DFT (r2SCAN) gives Mo3S8Ta in P-6m2, hexagonal a calculated energy band gap of 0.0 eV.
PBE+D3(BJ) predicts that H2CdO2 in P-3m1 (-0.5% uniaxial strain along [0001]) has a calculated energy band gap of 1.7 eV. Experimentally, H2CdO2 (P-3m1) has a band gap of 4.45 eV (nanostructure, 40 nm, optical absorption).
hybrid DFT (HSE06) predicts that S2SeZn3 in P3m1, trigonal has a calculated energy band gap of 2.8 eV.
HSE06@PBE gives an atomically thin sheet of Br6Mg2Sn (+1.5% equibiaxial in-plane strain) a calculated energy band gap of 3.7 eV.
DFT (r2SCAN) gives BGaP2 in P-4m2, tetragonal (in the InBP2 lattice) a calculated energy band gap of 0.5 eV.
DFT-LDA gives GeNiRuSi in Pmn21, orthorhombic a calculated energy band gap of 0.0 eV.
DFT (r2SCAN) gives rutile TiO2 in P42/mnm (+1.5% biaxial strain in the (001) plane, other dimensions held) a calculated energy band gap of 2.2 eV. As measured, unstrained TiO2 (rutile, P42/mnm) has a band gap of 3.0 eV.
hybrid DFT (HSE06) predicts that wurtzite InN in P63mc has a calculated energy band gap of 0.6 eV. As measured, InN (P63mc) has a band gap of 0.7 eV (photoluminescence).
PBEsol0 predicts that AsB4P2Sb in Pmm2, orthorhombic has a calculated energy band gap of 2.1 eV.
DFT-LDA predicts that AsIn2Sb in P-4m2, tetragonal has a calculated energy band gap of 0.0 eV. In the lab, InAs0.50Sb0.50 (alloy, zinc blende, F-43m) shows a band gap of 0.11 eV (film, 5 K, magneto-infrared transmission).
PBE0@PBE predicts that B20 osmium monosilicide has a calculated energy band gap of 1.6 eV. When it is measured, the band gap is 0.34 eV (cubic).
DFT (PBE) gives cubic GeTe in Fm-3m a calculated energy band gap of 0.4 eV. Experiment gives GeTe (amorphous) an optical gap of 0.7 eV (amorphous).